Calculated properties

crystal; case; method; computed minimum direct band gap [eV]; observed
chalcopyrite BeGeN2; (100) in-plane biaxial strain of -0.8%; DSH; 5.052; unstrained BeGeN2 (Pmc21): band gap 4.9 eV (powder, diffuse reflectance)